Simulation summary

GGA-PBEsol predicts that NaH (sodium hydride) in Fm-3m has a formation energy of -0.22 eV per atom. As measured, it has a formation enthalpy of -56.3 kJ/mol (at 298 K, from a table of selected values). GGA-PBE predicts that Bi2 Ca1 La1 O6 in Fm-3m has a formation energy of -1.59 eV per atom. GGA-PBE predicts that Ba1 Cu1 Ni1 Sb2 in I-4m2 has a formation energy of -0.47 eV per atom. vdW-DF-cx gives TiPtTe4 in P2/m (remark: doubtful: it includes the strain energy of another functional's geometry) a formation energy of -0.43 eV per atom. PBE+U gives Mn5 O14 Sr5 in P-3m1 a formation energy of -2.46 eV per atom. r2SCAN meta-GGA predicts that La1 N3 Sc2 in P-3m1 (remark: doubtful: it includes the strain energy of another functional's geometry) has a formation energy of -1.79 eV per atom. SevenNet-0 (machine-learned potential) predicts that Mg3ZnSi2O8 in R-3m has a formation energy of -2.58 eV per atom. GGA-PBE predicts that V1 W1 in I41/amd (remark: doubtful: it includes the strain energy of another functional's geometry) has a formation energy of -0.05 eV per atom.